SCAN run on pyrochlore Y2Ti2O7 (space group Fd-3m) (remark: without LO-TO splitting) finished: highest optical phonon frequency at Γ = 788 cm-1
r²SCAN+rVV10 run on Cu2ZnSnSe4 (space group I-42m, tetragonal) (remark: without LO-TO splitting) finished: highest optical phonon frequency at Γ = 232 cm-1; vs experiment: Cu2ZnSnSe4 (I-4): highest zone-centre phonon 236 cm⁻¹ (powder, Raman)
LAK run on Nd2Zr2O7 (space group Fd-3m, cubic) (remark: without LO-TO splitting) finished: highest optical phonon frequency at Γ = 743 cm-1
r²SCAN+D3 run on chalcopyrite ZnSnP2 (remark: without LO-TO splitting) finished: highest optical phonon frequency at Γ = 363 cm-1
r²SCAN+D3 run on rock-salt BaO (space group Fm-3m, cubic) (remark: without LO-TO splitting) finished: highest optical phonon frequency at Γ = 110 cm-1; vs experiment: highest zone-centre phonon 146 cm⁻¹ (infrared TO mode)
r²SCAN, harmonic run on perovskite KMgF3 (remark: without LO-TO splitting) finished: highest optical phonon frequency at Γ = 474 cm-1; vs experiment: highest zone-centre phonon 498 cm⁻¹ (cubic perovskite, highest of three infrared-active f1u modes, infrared absorption)
PET-OMat, harmonic, on a structure that the potential relaxed and DFT didn't run on kyawthuite (BiSbO4) (remark: without LO-TO splitting) finished: highest optical phonon frequency at Γ = 727 cm-1; vs experiment: highest zone-centre phonon 783 cm⁻¹ (powder, Raman)
PET-OMat, harmonic, on a structure that the potential relaxed and DFT didn't run on zinc-blende InSb (space group F-43m) (remark: without LO-TO splitting) finished: highest optical phonon frequency at Γ = 161 cm-1; vs experiment: highest zone-centre phonon 180 cm⁻¹ (zinc blende, Raman spectroscopy)
PET-OMat, harmonic, on a structure that the potential relaxed and DFT didn't run on 211 MAX phase V2AlC (remark: without LO-TO splitting) finished: highest optical phonon frequency at Γ = 683 cm-1
MS2 run on bismuthinite (Bi2S3) (space group Pnma) (remark: without LO-TO splitting) finished: highest optical phonon frequency at Γ = 302 cm-1
revTPSS run on NaCl (remark: without LO-TO splitting) finished: highest optical phonon frequency at Γ = 163 cm-1; vs experiment: NaCl (Fm-3m): highest zone-centre phonon 164 cm⁻¹ (film, far-infrared transmission)
r²SCAN+D3 run on double perovskite Ba2MgWO6 (space group Fm-3m, cubic) (remark: without LO-TO splitting) finished: highest optical phonon frequency at Γ = 819 cm-1; vs experiment: highest zone-centre phonon 812 cm⁻¹ (powder, Raman)
revPBE run on C (space group Fd-3m) (remark: without LO-TO splitting) finished: highest optical phonon frequency at Γ = 1281 cm-1; vs experiment: highest zone-centre phonon 1332 cm⁻¹ (diamond, single crystal, Raman)
LAK run on orthorhombic PdSe2 (space group Pbca) (remark: without LO-TO splitting) finished: highest optical phonon frequency at Γ = 270 cm-1; vs experiment: highest zone-centre phonon 271.5 cm⁻¹ (orthorhombic puckered pentagonal layered, 300 K, Raman)
revPBE run on spinel HgCr2S4 (remark: without LO-TO splitting) finished: highest optical phonon frequency at Γ = 349 cm-1
vdW-DF3-opt2 run on 312 MAX phase Ti3GeC2 (remark: without LO-TO splitting) finished: highest optical phonon frequency at Γ = 669 cm-1; vs experiment: highest zone-centre phonon 664 cm⁻¹ (highest Raman-active mode, A1g, Raman spectroscopy)